DFT-LDA predicts that a nanosheet of trigonal ordered GaTe₀.₅Se₀.₅ (#156) (thickness of 3 layers) (remark: doubtful) has an electron affinity of 4.52 eV.

r2SCAN meta-GGA predicts that a sheet of Mo2S3Se (C2/m) (1 layer) (remark: doubtful) has an electron affinity of 4.03 eV.

GGA-PBE gives the (100) surface of HgGeSe2 (Pmn21) (5.9 Å film) an electron affinity of 4.78 eV.

GGA-PBEsol predicts that a slab model of the (110) surface of MgO (~7 Å thick) has an electron affinity of 2.70 eV.

HSE06@PBE gives the (112̄0) face of trigonal LaYO₃ (#156) (7.6 Å thick film) an electron affinity of 1.07 eV.

Measurements on CdS (P63mc) find an electron affinity of 4.8 eV (single crystal, photoemission). PBE+D3(BJ) predicts that the (101̄0) face of wurtzite CdS (#186) (7.2 Å thick film) has an electron affinity of 4.26 eV.

r2SCAN meta-GGA predicts that the (11-20) surface of CdZnSeTe (R3m) (4.3 Å film) has an electron affinity of 3.32 eV.

Experiment gives the (110) surface of GaP (F-43m) an electron affinity of 3.45 eV (single crystal, (110) face, cleaved surface, approximate preliminary value, photoemission). GGA-PBE predicts that the (110) face of 3C-GaP (15.4 Å thick film) has an electron affinity of 4.20 eV.

GGA-PBEsol predicts that a nanosheet of PbO has an electron affinity of 2.05 eV.

BLYP+D3 predicts that a nanosheet of trigonal SnSSe (#156) (thickness of 3 layers) (remark: doubtful) has an electron affinity of 5.18 eV.

GGA-PBE gives the (110) face of tetragonal ordered Mg₀.₅Zn₀.₅O (#123) (4.3 Å thick film) an electron affinity of 3.44 eV.

GGA-PBE predicts that a slab model of the (110) surface of BP (~11 Å thick) has an electron affinity of 5.31 eV.

GGA-PBEsol gives the (11-20) surface of Al2GaP2As (P3m1) (7.8 Å film) an electron affinity of 4.36 eV.

GGA-PBEsol gives a nanosheet of monoclinic ordered GeS₀.₅Se₀.₅ (#11) (thickness of 2 layers) an electron affinity of 3.59 eV.

GGA-PBEsol gives the (110) face of tetragonal Na₂ClF (#123) (10.6 Å thick film) an electron affinity of 1.37 eV.

r2SCAN meta-GGA predicts that the (100) face of monoclinic ordered In₀.₇₅Ga₀.₂₅Te₀.₅Se₀.₅ (#5) (4.1 Å thick film) has an electron affinity of 3.84 eV.

PW91 gives the (010) face of monoclinic SnGe₂Te₃ (#8) (6.5 Å thick film) an electron affinity of 4.09 eV.

r2SCAN meta-GGA gives the (11-20) surface of Y3C2I (P-3m1) (5.6 Å film) an electron affinity of 2.90 eV.

DFT-LDA gives a nanosheet of monoclinic HfSSe (#11) (thickness of 3 layers) an electron affinity of 5.37 eV.

DFT-LDA gives a nanosheet of monoclinic ordered W₀.₅Mo₀.₅SSe (#6) (thickness of 2 layers) (remark: doubtful) an electron affinity of 5.22 eV.

DFT-LDA gives the (001) surface of SnOS (P213) (8.6 Å film) an electron affinity of 5.50 eV.

HSE06@PBE gives the (001) surface of KNaTe (Pnma) (18.5 Å film) an electron affinity of 1.47 eV.

BLYP predicts that the (112̄0) face of CuPt-ordered Ga₀.₅Al₀.₅As (#160) (4.0 Å thick film) has an electron affinity of 3.23 eV.

SCAN gives the (001) face of rock salt NaF (13.9 Å thick film) an electron affinity of 0.64 eV.

HSE06@PBE gives the (110) face of orthorhombic ordered Ge₀.₅Si₀.₅O₂ (#20) (5.1 Å thick film) an electron affinity of 3.71 eV.

Experiment gives ZnO (P63mc) an electron affinity of 4.3 eV. DFT-LDA predicts that the (100) face of BCT-ZnO (11.2 Å thick film) has an electron affinity of 5.21 eV.

GGA-PBEsol gives the (100) face of orthorhombic SrZrO₃ (#62) (8.7 Å thick film) an electron affinity of 2.34 eV.

As measured, SnO2 (P42/mnm) has an electron affinity of 4.8 eV. GGA-PBEsol gives the (001) face of rutile SnO₂ (#136) (6.4 Å thick film) an electron affinity of 6.10 eV.

optB88-vdW gives a nanosheet of trigonal BeCl₂ (#164) (thickness of 2 layers) an electron affinity of 1.93 eV.

In the lab, SiO2 (amorphous) shows an electron affinity of 0.9 eV (298 K). PBE+D3(BJ) predicts that the (110) face of rutile-type SiO₂ (14.8 Å thick film) has an electron affinity of 4.27 eV.

r²SCAN+D3(BJ) predicts that a nanosheet of monoclinic ordered W₀.₅Mo₀.₅Se₂ (#8) (thickness of 2 layers) (remark: doubtful) has an electron affinity of 3.90 eV.

PBEsol+D3(BJ) predicts that the (112̄0) face of rhombohedral ordered Cd₀.₈Hg₀.₂S (#160) (4.1 Å thick film) has an electron affinity of 3.64 eV.